Task: estimate the r2SCAN result for a neutral Si_Ga center (4-fold site) in La2Au4Ga3Si (P-4m2) (30 atoms/cell).
Answer: mean density of states in a window of roughly ±0.4 eV centred on EF 0.457 states/eV per atom

Task: estimate the HSE06 result for a Ge_Ga center (5-fold site) in Ca2CuGa3Al4 (C222) (site fraction 1/9).
Answer: substitution energy E_sub 0.11 eV

Task: estimate the mBEEF result for the (100) surface of SnSe (I4/m) (11.4 Å film).
Answer: ionization potential (IP) 5.40 eV
In experiments on SnSe (orthorhombic (GeS-type, Pnma)), the ionisation energy is 4.92 eV ((100) face, XPS secondary cut-off).

Q: What does AK13 give for P substituting for O in 2H-CuAlO2 (P63/mmc) (1 in 16)?
A: The total magnetization of the cell is 1 μ_B and the maximum local spin moment is 0.311 μ_B.

Task: estimate the PET-OMat-S (machine-learned potential) result for the (100) B19 TiAu surface (9.2 Å thick).
Answer: specific surface energy 1.41 J m⁻²

Q: What does PBEsol give for the (110) Na2AgCl3 surface (I4/mmm) (11.1 Å thick)?
A: The ionization potential (IP) is 5.19 eV.

Task: estimate the r2SCAN result for the (110) surface of MgHf2In3 (P4/mmm) (4.4 Å film).
Answer: mean NN distance 3.074 angstrom, distance between the top and bottom atomic planes of the slab 2.425 angstrom and minimum nearest-neighbour distance 2.997 angstrom

Task: estimate the PBEsol+DMFT result for ordered Sr0.5Ca0.5CuCl4 (I422).
Answer: maximum dynamically screened moment of a d shell in the paramagnetic state 0.808 μ_B and largest instantaneous d-shell magnetic moment 0.906 μ_B

Task: estimate the HSEsol result for the (001) CdSe surface (P42/mnm) (10.8 Å thick).
Answer: calculated min. direct gap 2.009 eV
Measurements on bulk CdSe (P63mc) find a band gap of 1.73 eV (bulk).

Q: What does r2SCAN+D3(BJ)-ATM give for a W_Sc center in ScRhZn4 (F-43m) (site fraction 1/4)?
A: The calculated ε(lowest unoccupied) − ε(highest occupied) is 0.000 eV.

Task: estimate the SCAN result for the (11-20) surface of NaBeP (P-6m2) (3.7 Å film) (remark: doubtful: it includes the strain energy of another functional's geometry).
Answer: specific surface energy 0.90 J m⁻²

Q: What does BEEF-vdW give for a (10-10) film of Fe6Co5Ni (about 10 Å thick ({211} on the underlying cubic axes), with Pt for the outermost Fe)?
A: The E_vac − EF is 5.05 eV.

Q: What does PBEsol+D3(BJ)-ATM give for the (001) NaCl-type NpSb surface (12.2 Å thick) (remark: doubtful: it includes the strain energy of another functional's geometry)?
A: The specific surface energy is 1.26 J m⁻².

Q: What does rev-vdW-DF2 give for a Pb_In center in AgInHfS4 (Imma) (site fraction 1/4)?
A: The substitution energy E_sub is 1.02 eV.

Q: What does LDA give for the (10-10) Y3ZnGa2 surface (P-3m1) (4.3 Å thick)?
A: The calculated bandgap is 0.00 eV.

Q: What does r2SCAN+rVV10 give for a Ni_Cu center (site 2 of 3) in AgCu (R-3m) (dopant: Ni, 20%)?
A: The mean density of states in a window of roughly ±0.4 eV centred on EF is 0.407 states/eV per atom, the spin polarisation of the electronic states near the Fermi level is -25.67 %, the total magnetization of the cell is 0.449 μ_B and the maximum local spin moment is 0.503 μ_B.

Task: estimate the r2SCAN+SOC result for a Te_P center in Ca5SbP2 (Fmmm) (site fraction 1/8) (remark: doubtful: it includes the strain energy of another functional's geometry).
Answer: substitution energy E_sub 0.02 eV

Q: What does r2SCAN give for the (10-11) Pd2Ni3 surface (R-3m) (9.0 Å thick)?
A: The calculated bandgap is 0.00 eV.

Task: estimate the r2SCAN+SOC result for Bi substituting for Ir in Ca5Ir3O12 (P-62m) (1 in 6) (remark: doubtful: it includes the strain energy of another functional's geometry).
Answer: substitution energy E_sub 0.17 eV

Q: What does GAM give for the (11-20) surface of SrCuBi (P63/mmc) (4.6 Å film)?
A: The calculated min. direct gap is 0.612 eV.

Q: What does SevenNet-0 (machine-learned potential) give for the (11-20) Ru5Ni3 surface (P-6m2) (6.6 Å thick)?
A: The specific surface energy is 2.74 J m⁻².

Q: What does PBEsol give for the (100) Ag2Zn2Sn surface (P4/mbm) (7.8 Å thick)?
A: The specific surface energy is 0.75 J m⁻².

Task: estimate the GAM result for a neutral Va_Nb center in BaSnNb2O8 (P-1) (36 atoms/cell).
Answer: total magnetization of the cell 1 μ_B and maximum local spin moment 0.337 μ_B

Q: What does HSE06 give for the (11-20) VMoN2 surface (P-6m2) (7.0 Å thick) (remark: doubtful: it includes the strain energy of another functional's geometry)?
A: The specific surface energy is 2.79 J m⁻².